{"formula": "cubic InFe₃", "sg": "#221", "case": "on the lattice of Pt3In", "xc": "DFT-PBEsol", "net magnetization [μB per atom]": 1.89}
{"formula": "platinum", "xc": "DFT-PBE", "B0 [GPa]": 258, "lab value": "bulk modulus 276.4 GPa (300 K)"}
{"formula": "cubic Hf₂LaKO₆", "sg": "#225", "xc": "DFT-PBE", "G_Hill [GPa]": 96.04, "VRH Young's modulus [GPa]": 242.3, "C11 [GPa]": 349.0, "C12 [GPa]": 79.40, "C44 [GPa]": 76.34}
{"formula": "orthorhombic Ni₂Fe", "sg": "#69", "xc": "EAM (force field)", "volume [Å³/atom]": 10.5}
{"formula": "Ta3W2Pt5", "sg": "P4/mmm", "case": "-0.75% biaxial strain in the (001) plane", "xc": "EAM (force field)", "remark": "doubtful: it relaxed to a cell whose proportions differ from the given one's by over 8%", "volume [Å³/atom]": 16.5}
{"formula": "trigonal Nb₂Ta₃HfN₆", "sg": "#156", "xc": "MACE-MPA-0 (machine-learned potential)", "lowest optical phonon frequency at Γ (imaginary shown as negative) [cm-1]": -62.13}
{"formula": "VWC", "sg": "Pmn21", "case": "+0.8% uniaxial strain along [100]", "xc": "DFT-PBE", "a-axis lattice constant [Å]": 2.983, "lattice parameter b [Å]": 5.157, "c lattice constant [Å]": 4.607, "D_calc [g/cm³]": 11.57, "average nearest-neighbor distance [Å]": 2.053, "shortest bond length from V to its first coordination sphere [Å]": 2.021}
{"formula": "BiSbSTe₂", "case": "ultrathin sheet", "xc": "DFT-PBEsol", "remark": "without LO-TO splitting", "highest phonon wavenumber at q = 0 (without LO–TO splitting) [cm-1]": 231}
{"formula": "cubic CoVSi", "sg": "#216", "case": "+2% biaxial strain in the (001) plane", "xc": "DFT (LDA)", "volume [Å³/atom]": 12.9, "lab value": "unstrained CoVSi (Pnma): volume 12.23 Å³/atom (293 K, diffraction)"}
{"formula": "B2 WTa", "xc": "DFT-PBEsol", "a-axis lattice constant [Å]": 3.209, "D_calc [g/cm³]": 18.33, "average nearest-neighbor distance [Å]": 2.779}
{"formula": "rhombohedral Fe₂BiTiO₆", "sg": "#146", "case": "-1% biaxial strain in the (11-20) plane", "xc": "CHGNet 0.3.0 (machine-learned potential)", "volume [Å³/atom]": 12.0}
{"formula": "orthorhombic GaScYN₃", "sg": "#65", "xc": "DFT (LDA)", "calculated band gap [eV]": 0.34}
{"formula": "orthorhombic gallium orthovanadate", "sg": "#26", "case": "-1% biaxial strain in the (001) plane", "xc": "PET-MAD-S 1.6 (machine-learned potential)", "volume [Å³/atom]": 10.7}
{"formula": "monoclinic Nb₃Ta₃As₂P₄", "sg": "#8", "case": "-3% biaxial strain in the (001) plane", "xc": "PW91", "DOS within ~0.4 eV of EF [states/eV per atom]": 0.217}
{"formula": "GeZnO2", "sg": "P3m1", "xc": "vdW-DF-C09", "E_form [eV/atom]": -1.18}
{"formula": "SnSi3", "sg": "C2", "xc": "DFT-r2SCAN", "D_calc [g/cm³]": 3.963, "average nearest-neighbor distance [Å]": 2.421, "a-axis lattice constant [Å]": 9.749, "lattice parameter b [Å]": 7.006, "c lattice constant [Å]": 6.933, "∠(a, c) of the conventional cell [degrees]": 134.1}
{"formula": "trigonal AlSc₂N₃", "sg": "#164", "xc": "DFT-PBE", "calculated band gap [eV]": 0.43}
{"formula": "2H-carborundum", "case": "+0.75% biaxial strain in the (0001) plane", "xc": "DFT-PBE", "(0001) out-of-plane strain [%]": -0.134}
{"formula": "monoclinic ordered Ti₀.₅Zr₀.₅Ta₀.₅Nb₀.₅S₄", "sg": "#10", "xc": "PBE+D3(BJ)", "E_form [eV/atom]": -1.32}
{"formula": "tetragonal SnHfPb₂O₆", "sg": "#123", "xc": "DFT-PBEsol", "volume [Å³/atom]": 13.7}
{"formula": "rhombohedral ordered Cd₀.₂Zn₀.₈O", "sg": "#160", "xc": "DFT-PBE", "E_form [eV/atom]": -1.32}
{"formula": "cubic Ti₄MgCoO₈", "sg": "#216", "xc": "DFT-PBEsol", "E_form [eV/atom]": -2.68}
{"formula": "rhombohedral ordered RuGe₀.₂₅Sn₀.₇₅", "sg": "#146", "xc": "SevenNet-l3i5 (machine-learned potential)", "G_Hill [GPa]": 37.06, "VRH Young's modulus [GPa]": 101.5, "C11 [GPa]": 184.3, "C12 [GPa]": 108.1, "C13 [GPa]": 87.17, "C33 [GPa]": 227.8}
{"formula": "tetragonal AgLiCl₂", "sg": "#141", "xc": "PET-MAD-S 1.6 (machine-learned potential)", "G_Hill [GPa]": 11.88, "VRH Young's modulus [GPa]": 32.50, "C11 [GPa]": 62.75, "C12 [GPa]": 31.10, "C13 [GPa]": 28.39, "C33 [GPa]": 67.04}